According to hybrid DFT (HSE06), CaFeO3 (P21/c) has a calculated band gap of 0.9 eV.

At the DFT (r2SCAN) level, Ta3W6As (P4/mmm) shows a density of 17.46 g/cm³, an energy above competing phases of 185 meV/atom, a cohesive energy of 7.47 eV/atom and a states at Fermi level of 0.61 per eV per atom.

At the r2SCAN+rVV10 level, CuHg2Te2I (Cmc2_1) shows a formation energy of -0.2 eV per atom.

At the r2SCAN+U level, LaMn2AsF4 (Pmmm) shows a density of 3.89 g/cm³ and an energy above competing phases of 286 meV/atom.

At the hybrid DFT (HSE06) level, Li2Hg3ZnO4 (Pmm2) shows a calculated least direct gap of 1.82 eV.

According to PET-OMAD, Reuss's bound at 300 K (on a structure that the potential relaxed and DFT didn't), Ba8PbGe3 (Pm) has a Reuss bulk modulus at 300 K by a learned potential of 20 GPa.

At the hybrid DFT (HSE06) level, La2SnI2 (P-3m1) shows a calculated band gap of 0.5 eV.

According to r2SCAN+U+rVV10, BaFeBO4 (P6_3) has a magnetic moment of 0.0 μB per atom.

At the r2SCAN+U level, Ba2MnFeO6 (P-3m1) shows a largest atomic moment of 3.44 μB, a magnetisation of 0.00 T, a size of the spin polarisation at Fermi level of 0.0 % and a lead of parallel spins over the best other order of -34 meV per magnetic atom.

According to hybrid DFT (HSE06), Cu2AlBSe4 (I-4) has a calculated least direct gap of 2.64 eV.

According to hybrid DFT (HSE06), CaVHO2 (P4/mmm) has a largest atomic moment of 1.26 μB, a magnetisation of 0.00 T and a lead of parallel spins over the best other order of -180 meV per magnetic atom.

According to r2SCAN+rVV10, PbBiTe2Br (Pnma) has a volume of 34 Å³ per atom.

According to DFT (r2SCAN), RhZn2 (I4_1/amd) has a volume of 14 Å³ per atom.

According to DFT (r2SCAN), Sc2Mn3Rh (P6_3/mmc) has a volume of 17 Å³ per atom.

According to hybrid DFT (HSE06), KAcS2 (P6_3/mmc) has a magnetic moment of 0.0 μB per atom.

According to hybrid DFT (HSE06), CsAgBr2 (I-4m2) has a calculated band gap of 3.7 eV.

At the DFT-PBE level, CsFe2Ni4Se2 (P4/mmm) shows a density of 6.78 g/cm³, an energy above competing phases of 106 meV/atom, a cohesive energy of 4.16 eV/atom and a states at Fermi level of 0.78 per eV per atom.

At the hybrid DFT (HSE06) level, As2PoTe2 (C2/m) shows a calculated band gap of 0.7 eV.

According to DFT-PBE, Sc2MgSi2 (P4/mbm) has a formation energy of -0.7 eV per atom.

According to DFT (r2SCAN), V4Sb2H (I4/mmm) has a density of 6.75 g/cm³, an energy above competing phases of -7 meV/atom, a cohesive energy of 4.02 eV/atom and a states at Fermi level of 0.31 per eV per atom.

At the hybrid DFT (HSE06) level, Lu3Al5O12 (Ia-3d) shows a volume of 11 Å³ per atom.

At the DFT (r2SCAN) level, cubic Laves phase ZrMo2 shows a volume of 18 Å³ per atom. Measurements on it find a volume of 18.15 Å³/atom (diffraction).

At the DFT-PBE level, MnO2 (Pmmn) shows a calculated band gap of 0.6 eV. When MnO2 (phase not stated) is measured, the band gap is 0.25 eV.

According to DFT (r2SCAN), AgSH (P2_12_12_1) has a volume of 18 Å³ per atom.

According to DFT (r2SCAN), Lu2ZrSbO4 (P4/mmm) has a volume of 15 Å³ per atom.

At the DFT (r2SCAN) level, Ce2Al3Sn3 (Pmmm) shows a density of 6.36 g/cm³, an energy above competing phases of 60 meV/atom, a cohesive energy of 4.00 eV/atom and a states at Fermi level of 0.90 per eV per atom.

According to DFT (r2SCAN), RaNi2P4 (Immm) has a formation energy of -0.7 eV per atom.

According to r2SCAN+rVV10, CdV2SBr4 (P-3m1) has a density of 4.93 g/cm³ and a cohesive energy of 3.69 eV/atom.

According to DFT-PBE, Fe6Ge2P (P-62m) has a magnetic moment of 1.3 μB per atom.

According to DFT-PBE, Ce3Tl (Pm-3m) has a formation energy of -0.1 eV per atom.

At the the free ion's multiplets level, YbBO3 (R-3c) shows a free f ion's effective moment at 300 K of 4.5 μB.

According to DFT (r2SCAN), ordered Cs0.75Na0.25Au (Pmmn) has a density of 6.32 g/cm³, an energy above competing phases of 103 meV/atom and a cohesive energy of 2.36 eV/atom.